Formula; Space group; Case; measured; Method; Remark; Calculated band gap [eV]
MoSeS; C2/m; +1% biaxial strain in the (100) plane; MoSeS (P3m1): optical gap = 1.78 eV (film, 1 layer, 0 K, photoluminescence of the neutral exciton); GFN1-xTB (tight binding); doubtful: it relaxed to a cell whose proportions differ from the given one's by over 8%; 0.96
W2MoO9; Cmmm, orthorhombic; -1.5% uniaxial strain parallel to [001]; -; PBE; -; 0.33
Hg2ZnTe3; C2, monoclinic; +1% uniaxial strain parallel to [001]; -; PBE0@PBE; -; 1.39
Au3PdCu4Sn4; Amm2, orthorhombic; -2.25% uniaxial strain parallel to [100]; -; rSCAN; -; 0.00